{"compound": "CaLaIrZn", "space_group": "Amm2", "method": "PET-MAD-S 1.6 (machine-learned potential)", "enthalpy of formation [eV/atom]": -0.6}
{"compound": "rhombohedral Bi2ScAlO6", "space_group": "#146", "system": "(0001) biaxial strain, ε∥ = +1.5%, ε⊥ = 0", "method": "HSE06+BSE", "n_BSE(589 nm)": 2.551}
{"compound": "Y2CuIn", "space_group": "P4/mmm", "method": "PBEsol", "calculated bandgap energy [eV]": 0.0}
{"compound": "tetragonal In5GaS8", "space_group": "#82", "system": "+2% uniaxial deformation along [110]", "method": "PBEsol", "remark": "without LO-TO splitting", "highest optical phonon frequency at Γ [cm⁻¹]": 319}
{"compound": "tetragonal Cs5AuI4", "space_group": "#139", "method": "PBEsol", "remark": "without LO-TO splitting", "highest optical phonon frequency at Γ [cm⁻¹]": 75}
{"compound": "2H-molybdenum ditelluride", "space_group": "#194", "system": "strained +3% in shear between [1-100] and [0001]", "method": "rVV10", "elastic strain energy [meV/atom]": 1.215, "stress in shear [GPa]": 0.473}
{"compound": "tetragonal Ag2LiAsSe4", "space_group": "#82", "method": "PET-OMAD-S (machine-learned potential)", "enthalpy of formation [eV/atom]": -0.2}
{"compound": "MoSi2-type Ti2Pd", "system": "biaxial ε∥ = +1.5%, (110) plane", "method": "sX-LDA", "calculated bandgap energy [eV]": 0.0}
{"compound": "PNO2F6", "space_group": "Cmmm", "system": "at 0.5 GPa", "method": "r²SCAN+D3(BJ)", "remark": "doubtful: two programs disagree under rVV10", "volume per atom [Å³/atom]": 11}
{"compound": "monoclinic CsGaS2", "space_group": "#5", "method": "LDA", "remark": "doubtful", "calculated bandgap energy [eV]": 2.9}
{"compound": "orthorhombic NbZr2C", "space_group": "#63", "system": "biaxial ε∥ = +1%, (010) plane", "method": "LDA", "N(E) within ~0.2 eV of EF [states/eV per atom]": 0.892}
{"compound": "tetragonal CdCN2 (cadmium cyanamide)", "space_group": "#122", "method": "r²SCAN", "min. optical phonon freq. at Γ (imag. as negative) [cm⁻¹]": 24.88}
{"compound": "tetragonal TiIrRhGa", "space_group": "#119", "method": "r²SCAN+SOC", "enthalpy of formation [eV/atom]": -0.9}
{"compound": "tetragonal ZrAuCd2", "space_group": "#123", "method": "OFR2", "enthalpy of formation [eV/atom]": -0.2}
{"compound": "tetragonal WMoSn", "space_group": "#139", "system": "biaxial ε∥ = +0.5%, (001) plane", "method": "CHGNet 0.3.0 (machine-learned potential)", "volume per atom [Å³/atom]": 20}
{"compound": "cubic VFe4Pd", "space_group": "#216", "method": "r²SCAN", "remark": "doubtful", "volume per atom [Å³/atom]": 13}
{"compound": "orthorhombic CoNi5", "space_group": "#65", "system": "in the CoCu5 lattice", "method": "PET-OMat-S (machine-learned potential)", "min. optical phonon freq. at Γ (imag. as negative) [cm⁻¹]": 155.1}
{"compound": "tetragonal LaTi2Ga2", "space_group": "#139", "system": "in the LaSc2Ga2 lattice", "method": "PBEsol", "net magnetization [Bohr magnetons per atom]": 0.4}
{"compound": "orthorhombic ScZr3N4", "space_group": "#65", "method": "rVV10", "volume per atom [Å³/atom]": 12}
{"compound": "cubic MgHfAgZn", "space_group": "#216", "method": "LDA", "c44 [GPa]": 72.52, "νH": 0.317, "speed of sound (longitudinal, polycrystalline) [km/s]": 4.360, "shear sound speed (polycrystalline) [km/s]": 2.257, "Debye temperature ΘD from the average sound velocity [K]": 292.9}
{"compound": "tetragonal YLuVAsO8", "space_group": "#119", "method": "r²SCAN+D3(BJ)-ATM", "mh* (harmonic average over directions) [m_0]": 4.104, "Γ-point frequency of the computational cell's topmost phonon branch [cm⁻¹]": 927.6, "E_mix (ref. Y2VAsO8 and Lu2VAsO8, both I-4m2) [meV/atom]": 6.910}
{"compound": "trigonal In7Sn2", "space_group": "#162", "method": "PBEsol", "min. optical phonon freq. at Γ (imag. as negative) [cm⁻¹]": 32.96}
{"compound": "MnCoIrSn", "space_group": "Pmmm", "method": "optB88-vdW", "N(E) within ~0.2 eV of EF [states/eV per atom]": 0.695, "mean magnitude of the group velocity on the Fermi surface [10⁵ m/s]": 2.331, "spin polarization ratio near the Fermi energy [%]": 10.21, "largest single-site spin moment (m_max) [μB]": 3.350}
{"compound": "monoclinic HgTeS2", "space_group": "#12", "method": "HSE06+D3", "volume per atom [Å³/atom]": 25}
{"compound": "tetragonal AuNiP", "space_group": "#129", "method": "r²SCAN", "volume per atom [Å³/atom]": 14}
{"compound": "TaWTi2Si4", "space_group": "Pmm2", "method": "HSE06", "remark": "doubtful: it includes the strain energy of another functional's geometry", "enthalpy of formation [eV/atom]": -0.3}
{"compound": "GeCl4", "space_group": "I-42m", "method": "HSE06+D3", "calculated bandgap energy [eV]": 5.9}
{"compound": "trigonal In3AlN3As", "space_group": "#156", "method": "PET-OMat-S (machine-learned potential)", "remark": "without LO-TO splitting", "highest optical phonon frequency at Γ [cm⁻¹]": 666}
{"compound": "MgCeSn", "space_group": "I4/mmm", "system": "+3% biaxial strain in the (100) plane, other dimensions held", "method": "PBEsol", "net magnetization [Bohr magnetons per atom]": 0.3}
{"compound": "monoclinic Bi2S3 (bismuth sulfide)", "space_group": "#14", "method": "rVV10", "remark": "doubtful: it relaxed to a cell whose proportions differ from the given one's by over 8%", "volume per atom [Å³/atom]": 26, "measured": "Bi2S3 (Pnma): volume 24.91 Å³/atom (diffraction)"}
{"compound": "rhombohedral TiSiCSn", "space_group": "#160", "method": "r²SCAN", "net magnetization [Bohr magnetons per atom]": 0.5}
{"compound": "monoclinic ZnHgO2", "space_group": "#15", "method": "AM05", "enthalpy of formation [eV/atom]": -0.9}